Computed values

anatase TiO2 in I41/amd / r2SCAN+rVV10 / mean atomic volume 11 Å^3/atom; vs measured: volume 11.35 Å³/atom (298 K, diffraction)
Ga2 S1 Se1, two-dimensional structure / PET-OMAD-S (machine-learned potential) (remark: without LO-TO splitting) / maximum zone-center phonon frequency (no LO-TO splitting) 332 cm^-1
Mo2 Se3 Te1 in No. 44, +3% (010) biaxial strain / rev-vdW-DF2 / hole conductivity effective mass (directional harmonic mean) 0.909 m_0 / strain energy 21.58 meV atom⁻¹ / average in-plane stress (tensile positive) 5.180 GPa
Ag in No. 229 / PBEsol / ρ 10.69 g/cc / average distance from each atom to its closest neighbor 2.792 angstrom / lattice parameter a 3.224 angstrom / shortest interatomic distance involving Ag 2.792 angstrom; vs measured: Ag (phase not stated): density 10.5 g/cm³ (293 K, cubic)